Computed values

TiOTe (P213) by r²SCAN+U → average volume per atom 16.5 Å³ per atom
SrLaZrTaO<sub>4</sub>N<sub>2</sub> (P2<sub>1</sub>), gap: HSE06, wavelength: 775, thickness: 500 by r²SCAN with independent particles and HSE06's gap, at 775 nm → refractive index n at 775 nm (below the direct band gap) 2.40, double refraction at 775 nm (if that is longer than the direct-gap wavelength) 0.060
TiMo<sub>2</sub>Al (Fm-3m) by r²SCAN (remark: the magnetic order is undecided) → largest atom-resolved magnetic moment 0.26 μ_B, μ<sub>0M</sub> 0.18 T, absolute value of the spin polarization at E<sub>F</sub> 12 %, FM stabilisation energy against the most favourable competing order 1.5 meV per magnetic atom
V<sub>2</sub>W<sub>2</sub>O<sub>11</sub> (C2/m) by r²SCAN+U → formation enthalpy -2.22 eV/atom
Ce<sub>2</sub>O<sub>2</sub>Se (cerium oxyselenide) (Pnnm) by r²SCAN → largest atom-resolved magnetic moment 0.91 μ_B, μ<sub>0M</sub> 0.23 T, FM stabilisation energy against the most favourable competing order 3 meV per magnetic atom
Si5C2N4 (P63cm), (11-26) surface by r²SCAN (remark: may be polar) → surface energy γ 3.27 J m-2
AgAl (P-6m2) by r²SCAN+rVV10 → average volume per atom 16.2 Å³ per atom; vs observed: AgAl (R-3m): volume 17.18 Å³/atom (diffraction)
fluorite-type niobium dihydride by r²SCAN → net spin moment 0.00 μB/atom
Ho3AsSeS (P3m1) by r²SCAN+rVV10 → bulk modulus B<sub>0</sub> 95 GPa
AcTaO<sub>4</sub> (P2<sub>1</sub>/c) by HSE06 → computed energy band gap 5.62 eV
Ta<sub>2</sub>MoO<sub>6</sub>(110) slab (P4<sub>2</sub>/mnm) by r²SCAN → surface energy γ 1.35 J m-2
SiSe<sub>2</sub> (silicon diselenide) (I-42d) by HSE06 → formation enthalpy -0.52 eV/atom; vs observed: SiSe2 (phase not stated): formation enthalpy -177.6 kJ/mol (single crystal, 298.15 K, fluorine combustion calorimetry)
ordered W<sub>0.5</sub>Mo<sub>0.5</sub>O<sub>2</sub> (P-6m2) by r²SCAN+U → bulk modulus B<sub>0</sub> 90 GPa
KGaTe<sub>2</sub> (C2/c) by r²SCAN, of the electrons alone, at long wavelengths → Δn 0.254, refractive index (RI) 2.393
AgZn<sub>3</sub> (P6<sub>3</sub>/mmc) by r²SCAN → bulk modulus B<sub>0</sub> 103 GPa
ScSiSe<sub>3</sub> (R-3), temperature: 300, bands: hse06, carriers: electrons, doping: 19 by AMSET without the carriers' screening of phonons (r²SCAN's bands fitted to HSE06's, with spin-orbit coupling) → AMSET electron drift mobility at room temperature 38 cm² V⁻¹ s⁻¹, second-best-axis μ<sub>n</sub> at room temperature computed with AMSET 57 cm² V⁻¹ s⁻¹, polar optical phonon (POP) fraction of intrinsic electron scattering at room temperature 97 %, polar optical phonon scattering rate of electrons in the pure crystal at room temperature 56.2 per ps, electron mobility at n = 10¹⁹ cm⁻³ and 300 K (AMSET) 19 cm² V⁻¹ s⁻¹, electron conductivity σ<sub>n</sub> at room temperature (10¹⁹ electrons/cm³, AMSET) 31 S/cm
CaSc<sub>3</sub>O<sub>4</sub>(01-18) slab (R-3m) by r²SCAN → workfunction 2.66 eV
Li<sub>3</sub>NiIr<sub>5</sub>Zn(31-1) slab (Cm), spin polarization neglected by GGA-PBEsol → surface energy γ 2.03 J m-2
1T-SnSe2 (P-3m1) by full matrix elements in PBEsol, on HSE06's bands → μ<sub>e</sub> from full e–ph matrix elements 180 cm² V⁻¹ s⁻¹
InSbS (C2/m) by r²SCAN+rVV10 → formation enthalpy -0.43 eV/atom
NaGdTaNbO<sub>7</sub>(011) slab (Imma) by r²SCAN → surface energy γ 1.18 J m-2
Li<sub>3</sub>CaPt<sub>2</sub>SnBi (P-4m2) by r²SCAN → hyperbolic bandwidth 0.00 eV, chroma C* 9, L* 60, a* 2, CIE b* -8, plasma energy (minimum over polarisation directions) 3.75 eV
MoGeSi(0001) slab (P3<sub>2</sub>12) by r²SCAN → surface energy γ 1.74 J m-2
Y<sub>4</sub>Ir<sub>7</sub>Ge<sub>6</sub> (Im-3m) by r²SCAN → formation enthalpy -0.94 eV/atom
WB<sub>2</sub>S<sub>4</sub> (P3m1) by r²SCAN+rVV10 → density ρ 5.07 g/cm3, formation energy with respect to competing phases 14 meV atom⁻¹, E<sub>coh</sub> 5.42 eV/atom
ordered CuMg<sub>2.5</sub>Cd<sub>1.5</sub>I<sub>9</sub> (P321) by r²SCAN+rVV10 → elastic shear modulus 10 GPa, Young's modulus 26 GPa
SnW2O8 (C2/c) by r²SCAN+U → computed energy band gap 3.63 eV
Bi<sub>2</sub>MgTiO<sub>6</sub> (bismuth magnesium titanate) (R3) by HSEsol → computed minimum direct band gap 4.08 eV, computed band gap in the presence of spin-orbit coupling 3.64 eV, density ρ 7.96 g/cm3, formation energy with respect to competing phases 13 meV atom⁻¹
Zr6In2N (Fm-3m), (100) surface by r²SCAN → surface energy γ 1.56 J m-2
Ca<sub>3</sub>B<sub>7</sub>C<sub>13</sub> (Pmm2) by r²SCAN → average volume per atom 11.6 Å³ per atom
CsHgBr<sub>3</sub>(210) slab (Pm-3m) by r²SCAN+rVV10 → surface energy γ 0.27 J m-2
NbVO<sub>5</sub> (C2) by r²SCAN+U with the gap of HSE06, with independent particles → k<sub>film</sub>(248 nm) 1.32, thin-film refractive index (n) at λ = 248 nm 2.83